BaNiZn in P63/mmc by MACE-MPA-0 (machine-learned potential) => shear modulus (Hill average) 15.88 GPa, Young's modulus (Hill average) 41.55 GPa, elastic constant C11 60.34 GPa, elastic constant C12 34.93 GPa, elastic constant C13 23.92 GPa, elastic constant C33 46.43 GPa
HfCuSi2 in P4/nmm, +1.2% (001) biaxial strain by optB88-vdW => calculated band gap 0.00 eV
BAl2N3 in Cc, +1% (100) biaxial strain by r2SCAN meta-GGA => static permittivity 9.4
CuIn3Sb2S2 in P-4m2 by SevenNet-l3i5 (machine-learned potential) => elastic constant C44 19.44 GPa, Poisson's ratio (Hill average) 0.366, longitudinal speed of sound in a polycrystal 3.647 km/s, transverse speed of sound in a polycrystal 1.677 km/s, elastic Debye temperature 184.2 K
GaCl2I in C2/m, at 1.5 GPa by optPBE-vdW => lowest optical phonon at the zone centre (negative if imaginary) 30.46 cm⁻¹
Al4GeO8 in C2/m by DSH => calculated smallest direct gap 8.076 eV
MgLa2TiO6 in C2/m by DFT (PBEsol) => calculated band gap 3.24 eV
CsRbO2 in C2221 by MACE-MPA-0 (machine-learned potential) => shear modulus (Hill average) 6.43 GPa, Young's modulus (Hill average) 17.47 GPa, highest zone-centre vibration of the computed cell 753.7 cm⁻¹, energy of mixing from CsO and RbO in the Cmce structure 12.04 meV/atom, Poisson's ratio (Hill average) 0.358, longitudinal speed of sound in a polycrystal 2.714 km/s
Zn2Si2P2SbAs in C2 by DFT (PBEsol) (remark: doubtful) => static permittivity 14.7
V4Pd in Fmmm by HSE06 hybrid DFT (remark: without LO-TO splitting) => top optical phonon 289 cm⁻¹
BNbO4 in F-43m by DFT (PBEsol) => Poisson's ratio (Hill average) 0.379, longitudinal speed of sound in a polycrystal 8.409 km/s, transverse speed of sound in a polycrystal 3.711 km/s, elastic Debye temperature 473.6 K
Mg4BeSe2Te3 in Imm2 by DFT (PBEsol) => volume 28.0 Å³ per atom
delta-Al3Ni2 in P-3m1, under uniaxial strain of -1% in the [11-20] direction by HSE06 hybrid DFT => calculated band gap 0.00 eV
La2RuZn3 in R-3m by r2SCAN meta-GGA => density of states within about 0.2 eV of the Fermi level 0.766 states/eV per atom, Drude plasma energy (mean over directions) 4.189 eV, Drude plasma energy (in the basal plane) 4.465 eV, Drude plasma energy (along c) 3.573 eV, resistivity times mean free path, ρλ (mean over directions) 11.87 10⁻¹⁶ Ω m², resistivity times mean free path, ρλ (in the basal plane) 11.01 10⁻¹⁶ Ω m²
Mg3Hf2ZrNi6 in Immm by r2SCAN meta-GGA => mean distance from Hf to its 8 nearest neighbours 2.668 Å
AuLi3 in Pm-3m by DFT (PBEsol) => volume 15.1 Å³ per atom [measured: AuLi3 (Fm-3m): volume 15.64 Å³/atom (diffraction)]
2H-ScCuO2 in P63/mmc, -3% uniaxial strain along [1-100], other dimensions held by HSE06 hybrid DFT => calculated band gap 3.57 eV [measured: unstrained ScCuO2 (phase not stated): band gap 3.5 eV]
CsKPdH2 in R3m by HSE06 hybrid DFT => density 3.115 g/cm³, mean distance to the nearest neighbour 2.161 Å, lattice constant a 5.323 Å, lattice constant c 18.28 Å, mean distance from the K site to its 7 nearest neighbours 3.198 Å
CaBi2S4 in C2/m by SevenNet-0 (machine-learned potential) => energy of formation -0.87 eV per atom
ordered Mg0.75Hg0.25S in P-43m by PET-MAD-S 1.6 (machine-learned potential) => longitudinal speed of sound in a polycrystal 4.824 km/s, transverse speed of sound in a polycrystal 2.309 km/s, elastic Debye temperature 269.9 K
KMgCuS2 in P2/c by DFT-LDA => calculated smallest direct gap 2.511 eV
CaCdO2 in P3_121 by r2SCAN meta-GGA => volume 16.2 Å³ per atom
KSnFI2 in P2_1/m by optB88-vdW => volume 32.2 Å³ per atom
Pd4Mo in R-3m by SCAN+rVV10 => density of states within about 0.2 eV of the Fermi level 0.668 states/eV per atom
AlY4Ga3 in P4/mmm by PET-OMat-S (machine-learned potential) => shear modulus (Hill average) 27.64 GPa, Young's modulus (Hill average) 72.62 GPa, elastic constant C11 125.3 GPa, elastic constant C12 10.06 GPa, elastic constant C13 59.30 GPa, elastic constant C33 76.26 GPa
InSc3SeTe5 in R3m by r2SCAN+D3(BJ) => lowest optical phonon at the zone centre (negative if imaginary) -30.28 cm⁻¹
Ca4Pt2FeNiN2 in I4/mmm, under biaxial strain of +1.6% in the (001) plane, other dimensions fixed by r2SCAN+rVV10 => density of states within about 0.2 eV of the Fermi level 0.252 states/eV per atom, spin polarisation near the Fermi level 60.18 %, largest spin moment on one atom 2.231 μB
ordered Sn0.1Si0.9 in Imm2 by r2SCAN meta-GGA => density 2.885 g/cm³, mean distance to the nearest neighbour 2.374 Å, lattice constant a 3.921 Å, lattice constant b 19.63 Å, lattice constant c 5.555 Å, mean distance from Si to its 4 nearest neighbours 2.390 Å
Ca4Mn4Sn3Ge in I4mm, on the lattice of Sr4Mn4Sn3Ge by DFT (PBEsol) => density of states within about 0.4 eV of the Fermi level 0.768 states/eV per atom, spin polarisation near the Fermi level -16.27 %, largest spin moment on one atom 3.516 μB
Na2MgSiS4 in I-42m by r2SCAN meta-GGA => calculated band gap 3.86 eV
Ag2Ga2SeSTe2 in C2, +0.5% biaxial strain in the (001) plane by DFT-LDA => energy relative to the unstrained cell 0.308 meV/atom, mean in-plane stress, positive in tension 0.389 GPa
Cu3ZnGa2 in P4/mmm by DFT (PBEsol) (remark: doubtful: the cell is unstable against strain in DFT) => elastic constant C11 118.5 GPa, elastic constant C12 133.9 GPa, elastic constant C13 111.6 GPa, elastic constant C33 167.4 GPa, elastic constant C44 78.83 GPa